First-principles data

| crystal | space group | system | method | theoretical smallest valence-to-conduction band gap at the same k-point [eV] | measured |
|---|---|---|---|---|---|
| NbNa3O8 | I-42m | (001) biaxial strain, ε = +1% | HSE06@PBE | 5.097 | - |
| stishovite (SiO2) | P42/mnm | - | HSE06@PBE | 7.307 | optical gap 8.75 eV (single crystal, 290 K, optical absorption threshold) |
| AlB2N3 | C2/m | P = 0.5 GPa | SCAN | 3.476 | - |
| TiHfSr3O7 | I4mm | +0.75% uniaxial strain parallel to [001] | GGA-PBEsol | 2.106 | - |